compound, space group, theory, volume [Å³/atom], lab value
MgW3N4, "Pm-3m, cubic", r2SCAN meta-GGA, 10.0, -
CaCN2 (calcium cyanamide), "R-3m, rhombohedral", r2SCANh, 14.5, volume 14.54 Å³/atom (diffraction)
CuIn2PS2, I-4m2, rev-vdW-DF2, 23.0, -
ordered In0.5Ga0.5As0.5P0.5, "R3m, rhombohedral", HSE06 hybrid DFT, 24.3, -
CuCd2GaTe4, I-4, HSE06 hybrid DFT, 31.2, -
Ba2PtZn, Amm2, r2SCAN meta-GGA, 32.9, -
γ-tungsten trioxide, -, r2SCAN+U, 13.3, volume 13.22 Å³/atom (diffraction)
Cs4FeGa3S8, P1, r2SCAN meta-GGA, 31.4, -
Nb5Sb4, "I4/m, tetragonal", r2SCAN meta-GGA, 21.5, volume 21.02 Å³/atom (diffraction)
Cs3MnF7, "P4/mbm, tetragonal", HSEsol, 19.3, volume 19.84 Å³/atom (diffraction)
Mg5SeS4, R-3m, r2SCAN meta-GGA, 18.2, -
Sc3CO2, "Immm, orthorhombic", r2SCAN meta-GGA, 11.6, -
NaCuZrS3, Cmcm, r2SCAN meta-GGA, 19.5, -
NiPdGe, "P-62m, hexagonal", r2SCAN meta-GGA, 13.4, -
ZnGaSnSb3, I-42d, r2SCAN+rVV10, 30.2, -
Hf3TiN2, C2/m, r2SCAN meta-GGA, 14.8, -